We ran PBEsol on the (111) surface plane of L12 cerium trialuminide (9.9 Å thick) (remark: doubtful) and found that its density of states N(E) averaged over approximately E$_F$ ± 0.2 eV is 1.661 states/eV per atom. In the lab, Ni (Fm-3m) shows a mean surface energy of 2.3 J/m². We ran PET-OMat-S (machine-learned potential) on the (0001) surface plane of hcp nickel [P6$_3$/mmc] (8.2 Å thick) and found that its surface formation energy is 1.96 J/m². When layered α-lithium aluminate is calculated with LDA, the theoretical widest band gap in the vicinity of the Fermi level is 6.779 eV and the theoretical HOMO-LUMO gap is 6.779 eV. When the (010) surface of lautite (CuAsS) [Pnma] (3.8 Å film) is calculated with revPBE+D3(BJ), the ionization potential (IP) is 5.01 eV. When the (110) surface plane of CsCl-type HfRu (13.6 Å thick) is calculated with r2SCAN, the density of states N(E) averaged over approximately E$_F$ ± 0.2 eV is 0.496 states/eV per atom. When the (110) surface plane of CaBrCl (calcium bromide chloride) [P2/m] (14.2 Å thick) is calculated with HSE06@PBE, the theoretical E$_g$ is 5.89 eV. When InGaAlN$_3$ [Cm] is calculated with PBEsol, the transverse sound velocity v$_t$ of the polycrystalline aggregate is 3.925 km/s and the Debye temperature (elastic) is 564.8 K. When the (110) surface of zinc-blende SnC [F-43m] (10.8 Å film, hydrogen-capped) is calculated with PBE, the E$_{vac}$ − E$_{CBM}$ is 2.98 eV. When Ba$_2$SO [P4/mmm] is calculated with PBEsol (remark: doubtful: the cell and its end members may not have kept one structure), the alloy formation enthalpy from the Fm$\bar{3}$m parent compounds BaO and BaS is 215.6 meV/atom. We ran r2SCAN on ZrSnSe$_3$Te [P3m1] and found that its density of states N(E) averaged over approximately E$_F$ ± 0.4 eV is 0.125 states/eV per atom. We ran PBE on a neutral missing gallium atom (v$_{Ga}$) (site 1 of 2) in CaGa$_4$O$_7$ [C2/c] (24 atoms per supercell) and found that its maximum local spin moment is 0.630 μB. We ran r2SCAN on the (001) surface plane of MnS$_2$ (manganese disulfide) [Pa$\bar{3}$] (10.9 Å thick) and found that its density of states N(E) averaged over approximately E$_F$ ± 0.2 eV is 0.238 states/eV per atom, its spin polarisation near the Fermi level is -84.11 % and its maximum local spin moment is 3.219 μB. We ran PBE on a neutral V interstitial in Hf2V2GeSi [P4mm] (24-atom cell) and found that its displacement d$_{max}$ of the most displaced host atom is 1.219 Å. When CoPdPtNi [Pm] is calculated with EAM (force field), the cell volume per atom is 12.9 Å3/atom. We ran AM05 on ruthenium-site palladium (Pd$_{Ru}$) in CsCl-type ruthenium monosilicide [Pm$\bar{3}$m] (12.5% Pd-doped) and found that its density of states N(E) averaged over approximately E$_F$ ± 0.4 eV is 0.358 states/eV per atom. We ran PBEsol on silicon-site aluminum (Al$_{Si}$) in willemite-II silicon nitride [I$\bar{4}$3d] (1 out of 24) and found that its energy of substitution is 1.25 eV. In experiments on ZnCdSe2 (alloy, F-43m), the band gap is 2.1 eV (experimental value quoted from Adachi's 2009 compilation). When ZnCdSe2 [P3m1] is calculated with LDA, the theoretical widest band gap in the vicinity of the Fermi level is 0.357 eV and the theoretical HOMO-LUMO gap is 0.357 eV. When Cu substituting for Ni (9-fold site) in YNiAl [P31m] (1 in 9) is calculated with LDA (remark: doubtful: it includes the strain energy of another functional's geometry), the energy of substitution is 0.40 eV. We ran PBEsol on the (100) surface plane of Fe$_2$As (diiron arsenide) [P4/nmm] (3.6 Å thick) and found that its vacuum work function is 4.56 eV. When F substituting for O (site 3 of 3) in CrO3 [Ama2] (1 in 24) is calculated with rVV10, the energy of substitution is -0.06 eV. When Sn substituting for In (site 2 of 2) in ScAlIn2N4 [P2/m] (under -1% of biaxial strain in the (001) plane (on the ordered crystal's own axes), 1 in 8) is calculated with PBEsol (remark: doubtful: it includes the strain energy of another functional's geometry), the energy of substitution is 0.81 eV. We ran r2SCAN on a neutral missing cadmium atom (v$_{Cd}$) (site 2 of 3) in Cd$_3$Al$_2$SnO$_8$ [Cm] (28 atoms per supercell) and found that its M$_{tot}$ per cell is 2 μB and its maximum local spin moment is 0.283 μB. When K2NiO2 [I4/mmm] (under -1% of biaxial strain in the (001) plane) is calculated with r2SCAN, the theoretical widest band gap in the vicinity of the Fermi level is 1.501 eV and the theoretical HOMO-LUMO gap is 1.501 eV. We ran PBE on Ru$_2$CoNi$_3$Al$_6$ [Cmmm] and found that its unit-cell parameter a is 4.166 Å, its unit cell dimension b is 12.49 Å, its c is 5.777 Å, its ρ$_{calc}$ is 6.617 g/cc, its average distance from each atom to its closest neighbor is 2.505 Å and its shortest nearest-neighbor distance is 2.482 Å. When the (010) surface plane of Fe$_2$Co [Fmmm] (6.0 Å thick) is calculated with PBEsol, the density of states N(E) averaged over approximately E$_F$ ± 0.2 eV is 0.889 states/eV per atom, the spin polarisation near the Fermi level is -56.13 % and the maximum local spin moment is 2.684 μB. When the (110) surface plane of elpasolite Rb$_2$KCrF$_6$ (12.7 Å thick) is calculated with PW91, the E$_{vac}$ − E$_{CBM}$ is 2.01 eV. When a sheet of WReSe4 [Cm] (1 layer) is calculated with optB88-vdW, the density of states N(E) averaged over approximately E$_F$ ± 0.2 eV is 0.378 states/eV per atom. When the (11$\bar{2}$0) surface plane of WC-type molybdenum phosphide (6.5 Å thick) is calculated with PW91, the density of states N(E) averaged over approximately E$_F$ ± 0.2 eV is 0.786 states/eV per atom. We ran PBE on GaAlAsP [I2$_1$2$_1$2$_1$] and found that its ρ$_{calc}$ is 3.792 g/cc, its average distance from each atom to its closest neighbor is 2.411 Å, its unit-cell parameter a is 5.623 Å, its unit cell dimension b is 5.624 Å, its c is 11.22 Å and its average distance between As and its 4 nearest neighbours is 2.475 Å. When CdZnSnO$_4$ [Pmma] is calculated with LDA, the cell volume per atom is 12.5 Å3/atom. We ran PBEsol on a neutral Ag vacancy in AgY [Pm-3m] (32-atom cell, Y-rich) and found that its E$_f$ is 0.77 eV. When the (11$\bar{2}$0) surface plane of CrHf$_2$CN$_2$ [P3m1] (4.8 Å thick) is calculated with PBEsol, the density of states N(E) averaged over approximately E$_F$ ± 0.2 eV is 0.468 states/eV per atom, the spin polarisation near the Fermi level is 17.92 % and the maximum local spin moment is 1.725 μB.